DFT results

LDA predicts that monoclinic BaBiO3 [C2/m] (remark: doubtful: the gap is so narrow that the bands may be crossed or inverted) has a calculated minimum direct energy gap of 1.026 eV.
r2SCAN gives CaAg2SnTe4 [I-42m] a calculated minimum direct energy gap of 0.925 eV.
HSE06+D3 gives Sr2SOCl2 [C2] a calculated minimum direct energy gap of 3.869 eV.
HSE12 predicts that Sb2As2Se3Te3 [R3m] has a calculated minimum direct energy gap of 0.545 eV.
rev-vdW-DF2 gives ScAl2BN4 [R3m] a calculated minimum direct energy gap of 3.002 eV.
PBEsol gives monoclinic Ga2Se3 (-0.5% uniaxial strain parallel to [010]) a calculated minimum direct energy gap of 1.035 eV. In the lab, unstrained Ga2Se3 (β, Cc) shows a band gap of 1.98 eV (300 K, electrical).
HISS predicts that MgCd3SeTe3 [Cm] has a calculated minimum direct energy gap of 1.949 eV.
HSE06 predicts that MgCd4S4Te [R3m] has a calculated minimum direct energy gap of 0.835 eV.
GW (G₀W₀@HSE06) predicts that MoF6 [Im-3m] (under an applied pressure of 6 GPa) has a calculated minimum direct energy gap of 8.719 eV.
r2SCAN+D3(BJ) predicts that C8H18N2O4 [C2/m] (under an applied pressure of 6 GPa) has a calculated minimum direct energy gap of 5.006 eV.
HSE06 predicts that ZnInSiN3 [Cc] (on the lattice of ZnInGeN3) has a calculated minimum direct energy gap of 2.889 eV and a harmonic average of the effective mass of holes over crystal directions of 0.778 m₀.
r2SCAN gives In2AlPAs2 [Pm] (+2% uniaxial strain along [001], other dimensions held) a calculated minimum direct energy gap of 0.724 eV.
r2SCAN predicts that wurtzite ZnTe [P63mc] (started as wurtzite) has a calculated minimum direct energy gap of 1.830 eV. When ZnTe (P63mc) is measured, the band gap is 2.3 eV (nanostructure, micro-photoluminescence of single nanowires at room temperature).
PBE0 gives HfPt2S6 [P-31m] a calculated minimum direct energy gap of 2.808 eV.
HSE06 gives CsSbF4 [C2] a calculated minimum direct energy gap of 5.662 eV and a harmonic average of the effective mass of holes over crystal directions of 3.831 m₀.
r2SCAN predicts that Li2CdGeSe3Te [Cm] has a calculated minimum direct energy gap of 1.470 eV.
PBEsol gives ramsdellite TiO2 [Pnma] a calculated minimum direct energy gap of 2.686 eV. Measurements on TiO2 (anatase, I41/amd) find a smallest direct gap of 3.98 eV (experiment quoted from earlier work).
LDA gives Y2ScInN4 [C2/m] a calculated minimum direct energy gap of 1.364 eV.
MN15-L predicts that Y2Se3 [P-3m1] has a calculated minimum direct energy gap of 1.980 eV.
HSE06 gives NiGeO2 [P1] (under an applied pressure of 2 GPa) a calculated minimum direct energy gap of 0.925 eV.
HSE06 gives Cu4P3S4 [P-1] (-0.8% biaxial strain in the (001) plane) a calculated minimum direct energy gap of 2.249 eV.
mBJ gives SrCaO4 [C2] a calculated minimum direct energy gap of 5.619 eV.
LDA (VWN) gives stannite Cu2ZnGeS4 [I-42m] (+3% shear strain between [001] and [100]) a calculated minimum direct energy gap of 0.360 eV. Measurements on unstrained Cu2ZnGeS4 (stannite, I-42m) find a band gap of 2.25 eV (300 K, direct).
HISS predicts that cubic BaZrO3 [Pm-3m] has a calculated minimum direct energy gap of 5.818 eV. In experiments on it, the smallest direct gap is 4.89 eV (cubic perovskite, UV-visible transmittance).
HSE06@PBE gives Ge2STe [R3m] (biaxially strained by +1.5% in the (0001) plane, cell otherwise fixed) a calculated minimum direct energy gap of 0.596 eV.
HSE06+D3(BJ) predicts that S8O [Pca2_1] (under an applied pressure of 4 GPa) has a calculated minimum direct energy gap of 3.067 eV.
SCAN0 gives zincblende SiSn (biaxially strained by +1.5% in the (111) plane, cell otherwise fixed) a calculated minimum direct energy gap of 1.972 eV, a total energy per atom referenced to zero strain of 6.593 meV atom⁻¹ and an average in-plane stress (σxx + σyy)/2 (tensile > 0) of 2.562 GPa.
GW (G₀W₀@r2SCAN) gives Rb2SBr4 [I4/mmm] ([100]–[001] shear strain: +4.5%) a calculated minimum direct energy gap of 4.407 eV.
HSE06 predicts that SbGaO3 [R3m] has a calculated minimum direct energy gap of 4.738 eV.
vdW-DF2 predicts that RbCdInI4Br2 [C2] (-1.5% isotropic strain within the (001) plane) has a calculated minimum direct energy gap of 1.386 eV.
DD-r2SCANH gives LiAgAlInS4 [I-4] ([001]–[100] shear strain: +1.5%) a calculated minimum direct energy gap of 3.733 eV.
evGW0@r2SCAN gives Hf2ZrSe6 [R-3] a calculated minimum direct energy gap of 2.088 eV.